crystal & symmetry & system & theory & remark & result & observed \\
\hline
Cu3Au-type FeAu$_{3}$ & - & - & WC & not the ground state; doubtful & mean carrier speed at the Fermi energy 2.181 10⁵ m/s & - \\
CoMn & Pmmn & - & r²SCAN & doubtful & mean carrier speed at the Fermi energy 2.528 10⁵ m/s & - \\
hexagonal ZrN & P6$_{3}$/mmc, hexagonal & - & r²SCAN & doubtful & mean carrier speed at the Fermi energy 4.653 10⁵ m/s & - \\
tetragonal In$_{2}$SbBi & P4mm, tetragonal & pressure: 1.5 GPa & LDA & doubtful & mean carrier speed at the Fermi energy 6.713 10⁵ m/s & - \\
Li2InSn & Fm-3m & - & AM05 & doubtful & mean carrier speed at the Fermi energy 11.17 10⁵ m/s & - \\
rocksalt CrN & - & uniaxial strain ∥ [111]: -3%, transverse dimensions constant & GGA-PBE & not the ground state & mean carrier speed at the Fermi energy 2.281 10⁵ m/s; near-E$_{F}$ spin polarization 67.71 %; highest spin magnetic moment among all atomic sites 2.286 μB; σ$_{uniaxial}$ (tensile > 0) -8.573 GPa & unstrained CrN (Fm-3m): ordered moment 2.4 μB (for Cr, in the orthorhombic phase below the Néel point, by neutron diffraction) \\
rhombohedral Co$_{2}$NF & R3m, rhombohedral & - & r²SCAN & - & mean carrier speed at the Fermi energy 2.863 10⁵ m/s; highest spin magnetic moment among all atomic sites 2.034 μB & - \\
HfAgGa2 & P4/mmm & +3% biaxial strain in the (001) plane & GGA-PBE & - & mean carrier speed at the Fermi energy 6.790 10⁵ m/s; direction-averaged in-plane stress σ$_{ip}$ (positive for tension) 3.743 GPa & - \\
PbTaCSn & P3m1 & - & GGA-PBE & doubtful & mean carrier speed at the Fermi energy 4.385 10⁵ m/s & - \\
cubic Ni$_{3}$Pd & Pm$\bar{3}$m, cubic & lattice fixed to that of PdPt$_{3}$ & GGA-PBEsol & doubtful & mean carrier speed at the Fermi energy 1.842 10⁵ m/s & - \\
orthorhombic V$_{3}$Zn & Pmm2, orthorhombic & - & GGA-PBE & doubtful & mean carrier speed at the Fermi energy 2.420 10⁵ m/s & - \\
tetragonal TeSe$_{3}$ & P4/mmm, tetragonal & uniaxial [001] strain of +1.6% & LDA & doubtful & mean carrier speed at the Fermi energy 12.42 10⁵ m/s; E$_{strain}$ 1.676 meV/atom & - \\
monoclinic CoFe & P2$_{1}$/m, monoclinic & - & r²SCAN & doubtful & mean carrier speed at the Fermi energy 4.780 10⁵ m/s & - \\
CoLiO2 & P4/mmm & - & GGA-PBE & - & mean carrier speed at the Fermi energy 2.955 10⁵ m/s; near-E$_{F}$ spin polarization -52.10 %; highest spin magnetic moment among all atomic sites 2.109 μB & - \\
cubic Ni$_{3}$Fe & Fm$\bar{3}$m, cubic & - & GGA-PBE & - & mean carrier speed at the Fermi energy 2.473 10⁵ m/s; highest spin magnetic moment among all atomic sites 2.879 μB; total energy with respect to the R$\bar{3}$m structure 33.38 meV/atom & Ni3Fe (Pm-3m): ordered moment 2.75 μB (for Fe, neutron diffraction) \\
L12 Au$_{3}$Ni & - & - & LDA & - & mean carrier speed at the Fermi energy 5.268 10⁵ m/s & - \\
PtHg2 & P4/mmm & +3% uniaxial strain along [110] & r²SCAN & doubtful & mean carrier speed at the Fermi energy 9.601 10⁵ m/s & - \\
cubic Pt$_{2}$CuZn & Fm$\bar{3}$m, cubic & - & GGA-PBEsol & - & mean carrier speed at the Fermi energy 9.709 10⁵ m/s & - \\
rhombohedral PdAu & R$\bar{3}$m, rhombohedral & - & r²SCAN & - & mean carrier speed at the Fermi energy 5.403 10⁵ m/s & - \\
tetragonal Bi & P4/nmm, tetragonal & - & GGA-PBE & - & mean carrier speed at the Fermi energy 11.18 10⁵ m/s & - \\
cubic Ac$_{2}$ZnHg & Fm$\bar{3}$m, cubic & - & LAK & doubtful & mean carrier speed at the Fermi energy 3.879 10⁵ m/s & - \\
NbRu & P4/mmm & at 15 GPa & vdW-DF-C09 & - & mean carrier speed at the Fermi energy 4.952 10⁵ m/s & - \\
TaAs2 & I4/mmm & on the lattice of WAs2 & vdW-DF-C09 & doubtful & mean carrier speed at the Fermi energy 4.737 10⁵ m/s & - \\
rhombohedral Cd$_{2}$BiCl & R3m, rhombohedral & - & GGA-PBE & doubtful & mean carrier speed at the Fermi energy 3.409 10⁵ m/s & - \\